Task: estimate the hybrid DFT (HSE06) result for Al2Ca3O6 (I4/mmm) (6 GPa).
Answer: calculated smallest direct gap 4.409 eV

Q: What does HSE06+D3(BJ) give for Pt3SeS5 (P3m1)?
A: The calculated smallest direct gap is 1.484 eV.

Task: estimate the HSE06+D3(BJ) result for H2InCl5 (P1).
Answer: calculated smallest direct gap 4.922 eV

Q: What does vdW-DF3-opt2 give for ordered In0.5Ga0.5N (Cm)?
A: The calculated smallest direct gap is 0.442 eV.
Measurements on In0.5Ga0.5N (alloy, wurtzite, P63mc) find a band gap of 1.75 eV (film, 295 K, optical absorption).

Task: estimate the HLE17 result for K4H3F (I4/mmm).
Answer: calculated smallest direct gap 5.335 eV

Task: estimate the hybrid DFT (HSE06) result for K2HfH6 (P-62m) (+1.5% biaxial strain in the (0001) plane).
Answer: calculated smallest direct gap 5.237 eV

Task: estimate the HSE03 result for AgCa2As (Fm-3m) (remark: doubtful: the k-points may have missed a band edge, or a crossing of bands).
Answer: calculated smallest direct gap 0.301 eV

Task: estimate the LC-ωPBE result for PbNa2GeSe4 (Cm).
Answer: calculated smallest direct gap 6.854 eV

Task: estimate the DFT-LDA result for SnHgPb3S5 (R3m).
Answer: calculated smallest direct gap 0.289 eV

Task: estimate the DD-RSH-CAM+SOC result for Cs3H2F (Immm) (+0.75% biaxial strain in the (001) plane).
Answer: calculated smallest direct gap 5.493 eV

Q: What does DD-r2SCANH give for 1T-SnSe2?
A: The calculated smallest direct gap is 2.115 eV.
In experiments on it, the smallest direct gap is 1.97 eV (CdI2 type, single crystal, 77 K, allowed direct transitions, optical absorption edge).

Q: What does DFT (r2SCAN) give for orthorhombic tridymite (SiO2) (C2221) (+0.5% (001) biaxial strain)?
A: The calculated smallest direct gap is 6.310 eV.
Experiment gives unstrained SiO2 (P42/mnm) an optical gap of 8.75 eV (single crystal, 290 K, optical absorption threshold).

Task: estimate the PBE0 result for CdBe2SSe2 (Cmc21) (at the lattice parameters of Be2ZnSSe2).
Answer: calculated smallest direct gap 4.546 eV

Task: estimate the DSH result for ilmenite-type ZnGeO3 (R-3) ((0001) biaxial strain, ε∥ = +2.4%, ε⊥ = 0).
Answer: calculated smallest direct gap 5.158 eV

Task: estimate the hybrid DFT (HSE06) result for β-NaFeO2-type ZnGeN2.
Answer: calculated smallest direct gap 3.257 eV
When it is measured, the band gap is 3.2 eV.

Q: What does HISS+SOC give for BiSbTe3 (P2/m) (1 GPa) (remark: doubtful: the k-points may have missed a band edge, or a crossing of bands)?
A: The calculated smallest direct gap is 0.447 eV.

Task: estimate the rVV10 result for H4SnP2F2 (C2/m) (-3% (001) biaxial strain).
Answer: calculated smallest direct gap 1.153 eV

Q: What does hybrid DFT (HSE06) give for BiKF4 (I41/amd)?
A: The calculated smallest direct gap is 6.199 eV, the hole mass (harmonic mean over directions) is 2.609 m_e, the shear modulus (Hill average) is 25.72 GPa, the Young's modulus (Hill average) is 68.03 GPa, the elastic constant C11 is 91.12 GPa and the elastic constant C12 is 45.09 GPa.

Task: estimate the B3LYP result for KTaO3 (Cmmm).
Answer: calculated smallest direct gap 4.712 eV
As measured, KTaO3 (Pm-3m) has a smallest direct gap of 4.35 eV (single crystal, spectroscopic ellipsometry).

Q: What does r2SCAN+SOC give for K4PdPtH4 (Cmmm)?
A: The calculated smallest direct gap is 1.112 eV.

Task: estimate the GW (G₀W₀@r2SCAN) result for Li5TlO4 (P2/m).
Answer: calculated smallest direct gap 3.994 eV

Q: What does WC give for MgPbP2O8 (C2/m) (on the lattice of MgSnP2O8)?
A: The calculated smallest direct gap is 1.243 eV.

Task: estimate the DFT (PBEsol) result for Li6PO5Br (F-43m) (on the lattice of Li6PO5Cl).
Answer: calculated smallest direct gap 5.440 eV

Q: What does hybrid DFT (HSE06) give for rutile SnO2 (uniaxially strained by -0.8% along [110])?
A: The calculated smallest direct gap is 2.975 eV, the energy relative to the unstrained cell is 0.893 meV/atom and the uniaxial stress, positive in tension is -2.990 GPa.
As measured, SnO2 (P42/mnm) has a band gap of 3.7 eV (n-type).

Task: estimate the hybrid DFT (HSE06) result for Ga2AgSbTe2 (I-4m2).
Answer: calculated smallest direct gap 0.425 eV

Task: estimate the DFT-LDA result for MgNaAsO4 (I-4).
Answer: calculated smallest direct gap 4.082 eV

Task: estimate the DFT-LDA result for ZrMgNa2Te4 (P2/m) (remark: doubtful: the gap is so narrow that the bands may be crossed or inverted).
Answer: calculated smallest direct gap 0.125 eV

Task: estimate the hybrid DFT (HSE06) result for Co2ZrHfAs2 (P-4m2) (at the lattice parameters of HfZrIr2As2).
Answer: calculated smallest direct gap 1.518 eV

Q: What does GW (G₀W₀@r2SCAN) give for HfSSe (P21/m)?
A: The calculated smallest direct gap is 1.905 eV.

Task: estimate the DFT (r2SCAN) result for Bi2Ca2Ba3O2 (P-4m2).
Answer: calculated smallest direct gap 0.709 eV

Task: estimate the DFT (r2SCAN) result for SnGe4Se2Te3 (Cm).
Answer: calculated smallest direct gap 0.473 eV

Task: estimate the HSEsol result for Zr3HfSe6Te2 (P3m1) (+1.5% (0001) biaxial strain).
Answer: calculated smallest direct gap 0.682 eV